HISS predicts that a BaSr$_{2}$CrF$_{8}$(110) slab [P$\bar{1}$] (3.5 Å thick layer) has a net moment of 0.33 μB/atom. WC gives the point defect $\mathrm{H_{i}}^{×}$ in V$_{6}$IrAl [Pm$\bar{3}$] (32-atom simulation cell) a density of states within about 0.4 eV of the Fermi level of 0.978 states/eV per atom. r²SCAN gives the (110) surface of SrCaSn [F-43m] (13.6 Å film) a surface energy of 0.62 J/m2. GGA-PBEsol predicts that the point defect $\mathrm{Ni_{Si}}$ in strontium metasilicate (SrSiO$_{3}$) [Pm$\bar{3}$m] (1/8 substitution) has a substitution energy of 6.99 eV. GGA-PBEsol predicts that Sc$_{6}$BiSe$_{3}$ [P2$_{1}$/m] has a density of states within about 0.4 eV of the Fermi level of 0.713 states/eV per atom. GGA-PBEsol gives D019 MoCo$_{3}$ a volume of 11.1 Å³/atom. As measured, it has a volume of 11.69 Å³/atom (diffraction). PET-OMat-S (machine-learned potential) predicts that the point defect $\mathrm{Al_{Co}}$ in Zr$_{5}$CoPb$_{3}$ [P6$_{3}$/mcm] (1/4 substitution) has a substitution energy of -0.40 eV. LDA gives a MnIr$_{2}$Ni$_{6}$(100) slab [P$\bar{1}$] (8.6 Å thick layer) (remark: not the ground state) a density of states within about 0.2 eV of the Fermi level of 1.952 states/eV per atom, a spin polarisation near the Fermi level of -13.82 % and a largest spin moment on one atom of 2.923 μB. GGA-PBEsol predicts that HfRhAl [Pnma] has an elastic Debye temperature of 268.4 K. GGA-PBEsol predicts that ZrTaCo$_{2}$Ni$_{2}$ [Imm2] has an energy of mixing from ZrTaCo4 and ZrTaNi4 in the F-43m structure of -3.853 meV/atom. GGA-PBEsol predicts that a Pd$_{6}$Zn$_{2}$B(111) slab [Fm$\bar{3}$m] (9.1 Å thick layer) (remark: doubtful) has a density of states within about 0.2 eV of the Fermi level of 0.269 states/eV per atom. r²SCAN gives a neutral Sb-on-In antisite in InAl3P2Sb2 [P3m1] (32-atom cell, from the pure elements) a defect formation energy of 2.29 eV. DD-PBE0 predicts that the point defect $\mathrm{Ge_{Sn}}$ in Pb$_{5}$SnS$_{5}$Se [P3m1] (1/4 substitution) has a calculated widest gap near the Fermi level of 0.587 eV and a calculated gap between filled and empty levels of 0.587 eV. MACE-MPA-0 (machine-learned potential) gives La₃MnInS₇ [P6₃] (remark: not the ground state) a bulk modulus of 47 GPa. optB88-vdW gives the point defect $\mathrm{C_{i}}^{×}$ in Hf$_{2}$TiGe$_{2}$ [P4/mbm] (pure-element reservoirs, 30-atom supercell) a defect formation energy of -1.74 eV. HISS predicts that a Cd$_{3}$Zn$_{2}$SeTe$_{4}$(100) slab [Imm2] (8.8 Å thick layer) has a calculated band gap of 2.53 eV. r2SCAN+SOC gives a neutral N vacancy (next to 4 W) in Ta2W3MoN6 [P3m1] (48-atom cell) a density of states within about 0.4 eV of the Fermi level of 0.527 states/eV per atom. AM05 gives Heusler ZrAu$_{2}$In a density of states within about 0.4 eV of the Fermi level of 0.363 states/eV per atom. HSE06 gives the (110) face of thorium monoselenide (ThSe) [Pm$\bar{3}$m] (20.4 Å thick layer) a calculated band gap of 0.00 eV. As measured, bulk ThSe (Fm-3m) has a band gap of 0 eV (a metal, no gap). r²SCAN predicts that the point defect $\mathrm{S_{Te}}$ in Sc$_{7}$Te [Cmcm] (1/4 substitution) has a lattice constant a of 3.613 Å, a lattice constant b of 11.52 Å, a lattice constant c of 18.39 Å, a mean distance from the doped site to its 11 nearest neighbours of 3.038 Å and a change in volume per atom of -1.869 %. GGA-PBEsol gives a neutral Sc vacancy in Sc4BiSb2 [I-42d] (28-atom cell) a density of states within about 0.4 eV of the Fermi level of 0.882 states/eV per atom. PET-OMat-S (machine-learned potential) predicts that Ir$_{4}$Ni$_{2}$Pd$_{3}$ [Immm] has a shear modulus (Hill average) of 98.97 GPa, a Young's modulus (Hill average) of 260.3 GPa, a highest zone-centre vibration of the computed cell of 217.3 cm⁻¹, an energy of mixing from Ir4Ni5 and Ir4Pd5 in the I4/mmm structure of 23.11 meV/atom, a Poisson's ratio (Hill average) of 0.315 and a longitudinal speed of sound in a polycrystal of 4.801 km/s. HSE06 gives the (110) surface of CoNiSi [Pnma] (8.8 Å film) a calculated band gap of 0.00 eV. HISS predicts that In$_{3}$GaSe$_{3}$S [Pmc2$_{1}$] has a mean electron mass of 0.17 m_e. HSE06 gives a Fe$_{2}$Ni$_{3}$Cu(110) slab [P4/mmm] (7.0 Å thick layer) (remark: doubtful: the run may have ended in a false, metastable or unconverged electronic or spin state) a density of states within about 0.2 eV of the Fermi level of 0.238 states/eV per atom, a spin polarisation near the Fermi level of 0.60 % and a largest spin moment on one atom of 3.395 μB. r²SCAN gives Bi2MnNiO6 [P21/c] a largest spin moment on one atom of 2.749 μB. GGA-PBEsol predicts that Co2NiCu [P3m1] has an elastic constant C12 of 167.3 GPa, an elastic constant C13 of 119.3 GPa, an elastic constant C33 of 395.2 GPa, an elastic constant C44 of 74.92 GPa, a largest spin moment on one atom of 1.671 μB and a Poisson's ratio (Hill average) of 0.307. HSEsol+SOC predicts that a SrAuBi(11$\bar{2}$0) slab [P6$_{3}$mc] (7.2 Å thick layer) (remark: doubtful: the k-points may have missed a band edge, or a crossing of bands) has an electron affinity of 3.54 eV. vdW-DF2 gives Ti$_{3}$Ru$_{2}$Au [P4/mmm] (remark: doubtful: it includes the strain energy of another functional's geometry) an energy of formation of -0.53 eV/atom. r²SCAN gives a Ta$_{4}$ZnGaC$_{2}$(11$\bar{2}$0) slab [P$\bar{6}$m2] (6.2 Å thick layer) a surface energy of 2.71 J/m2. mBEEF gives a NiSnSb(110) slab [Pmn2$_{1}$] (8.7 Å thick layer) a work function of 4.61 eV. HISS predicts that a Fe$_{3}$Ir$_{8}$(100) slab [C2/m] (12.2 Å thick layer) (remark: doubtful: it includes the strain energy of another functional's geometry) has a surface energy of 3.25 J/m2.